Calculated properties

compound, space group, case, functional, remark, result, experiment
HfZrO4, Pc, +2% biaxial strain in the (100) plane, DFT-r2SCAN, -, directionally averaged hole effective mass (harmonic mean) 1.520 m_0, -
Janus SnSSe, -, at a pressure of 4 GPa, PBE+D3(BJ), -, (V − V_0)/V_0 -8.852 %, -
wurtzite BN, -, "biaxial ε_∥ = +0.75%, (0001) plane", GW (G0W0 from PBE), -, calculated min. direct gap 10.06 eV, "BN (hexagonal (layered), P63/mmc): smallest direct gap 6.42 eV (film, 300 K, photocurrent excitation spectroscopy)"
beta-Si3N4, -, -, HSE06@PBE, -, calculated min. direct gap 6.033 eV, "Si3N4 (cubic spinel, Fd-3m): band gap 4.8 eV (powder, soft X-ray absorption and emission spectroscopy)"
ScInGa2O6, "R3, No. 146", -2.4% axial strain in the [1-100] direction, MACE-MPA-0 (machine-learned potential), -, volume 11.2 Å^3/atom, -
VSnS4, -, "ultrathin sheet, strained +0.75% along both in-plane axes", DFT-PBE, -, electron work function 6.11 eV, -
CuInC2O6, "R-3, No. 148", -, MACE-MPA-0 (machine-learned potential), -, lowest Γ-point phonon frequency excluding acoustic modes (imaginary reported as negative) 87.31 1/cm, -
Pt3PdGeSi3, "Pm, No. 6", "biaxial ε_∥ = -0.5%, (100) plane", DFT-PBE, -, DOS near E_F (about ±0.2 eV) 0.250 states/eV per atom; strain energy 0.546 meV/atom; mean in-plane normal stress in the tension-positive convention -1.163 GPa, -
Mg5ZnO6, "P31m, No. 157", at a pressure of 10 GPa, PET-OMAD-S (machine-learned potential), -, volume 10.4 Å^3/atom, -
Li2SnN2, P-3m1, +2.25% shear strain between [0001] and [1-100], PBE0, -, calculated E_g 3.89 eV, -
Pb2HfSnO6, "Pmm2, No. 25", -, PW91, -, calculated min. direct gap 2.501 eV, -
ZnGaAlSe4, "I-4, No. 82", at a pressure of 1 GPa, DFT-PBEsol, -, lowest Γ-point phonon frequency excluding acoustic modes (imaginary reported as negative) 78.68 1/cm; ε_∞ (isotropic average) 7.360; long-wavelength refractive index n_∞ averaged over polarisation directions 2.713; n_e − n_o 0.019, -
NaLaTi2O6, "P4/mmm, No. 123", -, DFT-PBE, -, VRH shear modulus G 92.39 GPa; polycrystalline Young's modulus (Hill) 236.2 GPa; C11 317.1 GPa; C12 87.46 GPa; C13 119.8 GPa, -
ordered Zr0.5Ti0.5O2, "Cmmm, No. 65", applied [100]–[001] shear of +2.25%, DFT-HSE06, -, calculated E_g 3.59 eV, "unstrained Zr0.5Ti0.5O2 (alloy, Pbcn): band gap 3.65 eV (diffuse reflectance at room temperature)"
Ti2NbVO8, "C2/m, No. 12", at a pressure of 3 GPa, DFT (LDA), -, magnetization M 0.16 Bohr magnetons per atom, -
ordered TiSi0.5Ge0.5, "P2/m, No. 10", -2.4% axial strain in the [100] direction, DFT-PBEsol, doubtful, ⟨v_F⟩ 3.635 10⁵ m/s, -
La2Sb, I4/mmm, -2% biaxial strain in the (001) plane, PET-OMat-S (machine-learned potential), -, volume 32.1 Å^3/atom, unstrained La2Sb (I4/mmm): volume 32.32 Å³/atom (diffraction)
Au, Fm-3m, -, optB88-vdW, -, volume 18.3 Å^3/atom, volume 16.96 Å³/atom (diffraction)
Ce2SnO6, P-3m1, -, DFT-PBEsol, doubtful, electron effective mass m* 2.33 m_0, -
B20 NiSi, P213, -1.5% uniaxial strain along [110], DFT-PBE, -, volume 11.5 Å^3/atom, unstrained NiSi (Pnma): volume 12.09 Å³/atom (diffraction)
Au4Ag5Sb3, "P3m1, No. 156", -, DFT-PBEsol, -, volume 19.0 Å^3/atom, -
Co3Ni, P-6m2, -, WC, -, magnetization M 1.37 Bohr magnetons per atom, -
Mg6PAs3, R-3m, -, DFT-PBEsol, -, unit-cell parameter a 8.591 angstrom; c lattice constant 10.73 angstrom; density 2.916 g/cm³; ⟨d_NN⟩ 2.615 angstrom, -
Ba2Zr2Ti3O12, "R-3, No. 148", +3% axial strain in the [11-20] direction, SevenNet-l3i5+D3(BJ) (machine-learned potential), -, volume 13.0 Å^3/atom, -